Computed values

Measurements on GeTe (amorphous) find an optical gap of 0.5 eV (300 K, photon energy where absorption coefficient is 100 cm-1, optical absorption). Calculations on GeTe in P63/mmc with HSE06 hybrid DFT yield a calculated band gap of 0.00 eV.
With HSE06@PBE, we obtain for SnSiC2 in P63mc (-0.8% biaxial strain in the (0001) plane) a calculated band gap of 1.89 eV.
Calculations on monoclinic ordered W₀.₂₅Mo₀.₇₅Se₀.₇₅Te₁.₂₅ in No. 6 (-3% biaxial strain parallel to (001)) with r2SCAN meta-GGA yield a calculated band gap of 0.00 eV.
In experiments on unstrained NaScSe2O6 (Pnma), the optical gap is 5.5 eV (298 K, UV-vis diffuse reflectance). With DFT-LDA, we obtain for orthorhombic NaScSe₂O₆ in No. 62 ([010], [100] shear strain component = +2.25%) a calculated band gap of 3.75 eV.
Calculations on ZrPtS2Se2 in C2/m (-0.5% biaxial strain in the (100) plane) with DFT-LDA yield a calculated band gap of 0.00 eV.
With PBEsol+U, we obtain for monoclinic KBiHf₂O₆ in No. 12 a calculated band gap of 3.02 eV.
With vdW-DF2, we obtain for orthorhombic W₂MoO₉ in No. 65 (+0.75% axial strain in the [010] direction) a calculated band gap of 0.20 eV.
Calculations on LiNaO in P4/nmm (-1.6% biaxial strain in the (001) plane) with PBE0@PBE yield a calculated band gap of 5.86 eV.